Calculated properties

[DFT (PBE)] MoNbN2 [P-3m1], +1.2% equibiaxial strain in (10-10): V/N = 10.6 Å3/atom
[LAK] CeCdCuO4 [I4mm]: DOS within ~0.2 eV of EF = 0.107 states/eV per atom
[PET-OMat-S+D3(BJ) (machine-learned potential)] ZrHf2S6 [C2/m]: V/N = 21.6 Å3/atom
[WC] B4 magnesium selenide: lowest Γ-point phonon frequency excluding acoustic modes (imaginary reported as negative) = 60.71 cm-1
[BLYP] Nb2ZrN3 [Immm], +2.4% equibiaxial strain in (100): V/N = 12.2 Å3/atom
[PET-OMat-S (machine-learned potential)] MnNiCl4 [Cmmm]: V/N = 21.1 Å3/atom
[HSE06 hybrid DFT] Bi2PrO4Br [P4/mmm], in the unit cell of PrBi2O4I: maximum local spin moment = 1.924 μ_B
[DFT (PBE)] Cu10ScSr [P6/mmm], at a pressure of 8 GPa: DOS within ~0.4 eV of EF = 0.486 states/eV per atom
[BLYP] GaCa3 [Fm-3m], at a pressure of 4 GPa: V/N = 27.3 Å3/atom
[DFT (PBE)] Al4In2AsPSb4 [P3m1] (remark: doubtful): elastic tensor component C44 = 23.74 GPa, Poisson's ratio νH in the Hill approximation = 0.303, theoretical Vickers hardness (Hv, empirical model) = 3.338 GPa, longitudinal wave speed cL in a polycrystal = 4.224 km/s, polycrystalline transverse sound velocity = 2.244 km/s, Debye temperature from elastic wave velocities = 242.1 K
[r2SCAN meta-GGA] Ga2In3Sb5 [R3m], -3% equibiaxial strain in (0001): DOS within ~0.2 eV of EF = 0.013 states/eV per atom
[rev-vdW-DF2] cubic perovskite PbMoO3 [Pm-3m]: calculated density = 9.100 g/cm^3, average nearest-neighbour interatomic distance = 2.166 angstrom, a = 4.002 angstrom, avg. 1NN shell distance (Mo site) = 2.001 angstrom; vs measured: a = 3.999 Å (neutron powder diffraction at room temperature)